{"compound": "Sc3GaN4", "space_group": "Pm-3m", "system": "on the lattice of Sc3InN4", "method": "PBE", "theoretical band gap [eV]": 0.0}
{"compound": "B20 RuGe", "system": "biaxial ε∥ = -2%, (111) plane", "expt.": "unstrained RuGe (B20 cubic, P213): band gap 0.15 eV (ceramic, electrical resistivity)", "method": "HSE06", "remark": "doubtful: the step to a band edge, which was taken from another method's bands, may not hold here", "theoretical band gap [eV]": 0.5}
{"compound": "V2O5", "space_group": "Cmmm", "expt.": "V2O5 (Pmmn): band gap 2.34 eV", "method": "PBE", "theoretical band gap [eV]": 0.0}
{"compound": "orthorhombic GaAlAsSb", "space_group": "Pmm2, no. 25", "system": "biaxial ε∥ = -2%, (001) plane", "method": "HSE06@PBE", "theoretical band gap [eV]": 0.6}
{"compound": "SiI3", "space_group": "C2/m", "method": "HSE06@PBE", "theoretical band gap [eV]": 3.6}
{"compound": "cubic Cd₄SeS₃", "space_group": "P4̄3m, no. 215", "method": "PBEsol+D3(BJ)", "theoretical band gap [eV]": 0.9}
{"compound": "monoclinic InGaAlAs₃", "space_group": "Cm, no. 8", "method": "r2SCAN", "theoretical band gap [eV]": 0.7}
{"compound": "hexagonal MnPdGe", "space_group": "P6̄2m, no. 189", "system": "lattice parameters set to TiPdGe values", "method": "PBEsol", "theoretical band gap [eV]": 0.0}
{"compound": "10H-SiC", "space_group": "P3m1", "system": "-1% uniaxial strain along [1-100]", "expt.": "unstrained SiC (hexagonal, P63mc): band gap 2.99 eV (indirect)", "method": "RPBE+D3", "theoretical band gap [eV]": 1.9}
{"compound": "MgCdTe2", "space_group": "P3m1", "method": "GLLB-SC", "theoretical band gap [eV]": 2.5}
{"compound": "InGaS₂", "system": "2D sheet", "method": "HSE06", "theoretical band gap [eV]": 3.1}
{"compound": "rhombohedral In₂Al₅", "space_group": "R3̄m, no. 166", "system": "uniaxially strained by -1.2% along [112̄0]", "method": "PBE", "theoretical band gap [eV]": 0.0}